crystal	symmetry	system	method	result	lab value
Ga$_{2}$MgO$_{4}$	Pnma	-	DFT (r2SCAN)	lattice constant a 9.040 Å; lattice constant b 2.890 Å; lattice constant c 10.17 Å; density 5.695 g/cm³; mean distance to the nearest neighbour 1.979 Å; shortest distance from O to its first shell of neighbours 1.909 Å	Ga2MgO4 (spinel, Fd-3m): density 5.298 g/cm³ (X-ray density)
Cu$_{3}$In	Fm-3m	-	DFT (r2SCAN)	lattice constant a 6.048 Å; density 9.171 g/cm³; mean distance to the nearest neighbour 2.619 Å	-
MgSe$_{3}$Sn$_{2}$	C2/m	Imm2 ordered phase	hybrid DFT (HSE06)	lattice constant a 7.201 Å; lattice constant b 12.47 Å; lattice constant c 4.102 Å; density 5.468 g/cm³; mean distance to the nearest neighbour 2.836 Å	-
CdAs2	I4122	+1% biaxial strain in the (110) plane	hybrid DFT (HSE06)	lattice constant a 8.077 Å; lattice constant c 4.748 Å; density 5.624 g/cm³; mean distance to the nearest neighbour 2.536 Å; shortest distance from Cd to its first shell of neighbours 2.734 Å; longest distance from Cd to its first shell of neighbours 2.748 Å	unstrained CdAs2 (tetragonal, I4122): a = 7.95, c = 4.68 Å, density 5.88 g/cm³
Mo$_{3}$S$_{2}$Se$_{6}$V	Pm	under biaxial strain of -2.4% in the (001) plane	r2SCAN+D3(BJ)	lattice constant a 5.534 Å; lattice constant b 3.190 Å; lattice constant c 12.83 Å; density 6.428 g/cm³; mean distance to the nearest neighbour 2.445 Å; shortest distance from V to its first shell of neighbours 2.443 Å	-
AgGaSe$_{2}$	Ibam	-	r2SCAN+D3(BJ)	lattice constant a 6.485 Å; lattice constant b 9.229 Å; lattice constant c 6.056 Å; density 6.149 g/cm³; mean distance to the nearest neighbour 2.523 Å	AgGaSe2 (I-42d): density 5.76 g/cm³
Au7In2Ga2	C2/m	-1% biaxial strain in the (001) plane	DFT (PBEsol)	lattice constant a 11.91 Å; lattice constant b 8.774 Å; lattice constant c 4.292 Å; density 13.67 g/cm³; mean distance to the nearest neighbour 2.624 Å; shortest distance from Ga to its first shell of neighbours 2.557 Å	-
HgGa4As4Se	R3m	-	hybrid DFT (HSE06)	lattice constant a 4.053 Å; lattice constant c 50.54 Å; density 5.947 g/cm³; mean distance to the nearest neighbour 2.465 Å; shortest distance from Hg to its first shell of neighbours 2.550 Å; longest distance from Hg to its first shell of neighbours 2.680 Å	-
In2B3N4As	Imm2	+4.5% biaxial strain in the (001) plane	r2SCAN+D3(BJ)	lattice constant a 2.818 Å; lattice constant b 3.062 Å; lattice constant c 28.28 Å; density 5.347 g/cm³; mean distance to the nearest neighbour 1.784 Å; shortest distance from In to its first shell of neighbours 2.080 Å	-
HfTe$_{5}$	Cmcm	uniaxial strain ε = -1.5% along [100]	r2SCAN+D3(BJ)	lattice constant a 3.931 Å; lattice constant b 14.76 Å; lattice constant c 13.75 Å; density 6.801 g/cm³; mean distance to the nearest neighbour 2.880 Å; shortest distance from Hf to its first shell of neighbours 2.930 Å	HfTe5 (Cmcm): a = 3.964, b = 14.443, c = 13.684 Å (10 K, powder diffraction, on the paper's own axes); unstrained HfTe5 (Cmcm): density 6.858 g/cm³ (X-ray lattice constants)
BaGe$_{7}$P$_{12}$	R-3	under biaxial strain of +2% in the (0001) plane	DFT (r2SCAN)	lattice constant a 12.97 Å; lattice constant c 9.248 Å; density 3.760 g/cm³; mean distance to the nearest neighbour 2.318 Å; shortest distance from Ge to its first shell of neighbours 2.320 Å; longest distance from Ge to its first shell of neighbours 2.583 Å	unstrained BaGe7P12 (R-3): a = 12.631 Å (powder X-ray diffraction)
Ag10AlCd	C2/m	-2.25% biaxial strain in the (010) plane	DFT (r2SCAN)	lattice constant a 9.445 Å; lattice constant b 9.007 Å; lattice constant c 4.885 Å; density 9.904 g/cm³; mean distance to the nearest neighbour 2.824 Å; shortest distance from Cd to its first shell of neighbours 2.887 Å	-
RuTa$_{2}$	C2/m	uniaxial strain ε = +1.2% along [100]	DFT (r2SCAN)	lattice constant a 10.36 Å; lattice constant b 3.158 Å; lattice constant c 6.514 Å; density 15.43 g/cm³; mean distance to the nearest neighbour 2.682 Å; shortest distance from Ru to its first shell of neighbours 2.673 Å	-
Ruddlesden–Popper O$_{7}$Sr$_{3}$Ti$_{2}$	-	under biaxial strain of -1.5% in the (110) plane	DFT (r2SCAN)	lattice constant a 3.898 Å; lattice constant c 20.08 Å; density 5.125 g/cm³; mean distance to the nearest neighbour 2.093 Å; shortest distance from Sr to its first shell of neighbours 2.435 Å; longest distance from Sr to its first shell of neighbours 2.797 Å	unstrained O7Sr3Ti2 (Ruddlesden-Popper, I4/mmm): a = 3.9, c = 20.4 Å
AlAs$_{3}$Ga$_{2}$	Cmc2$_{1}$	33% unlike-species pairs, Cmc21 ordering	hybrid DFT (HSE06)	lattice constant a 4.005 Å; lattice constant b 20.80 Å; lattice constant c 6.589 Å; density 4.735 g/cm³; mean distance to the nearest neighbour 2.454 Å	-
Co$_{4}$NbTa	P6$_{3}$mc	ISPIN = 1	DFT (PBEsol)	lattice constant a 4.695 Å; density 11.58 g/cm³; mean distance to the nearest neighbour 2.470 Å	-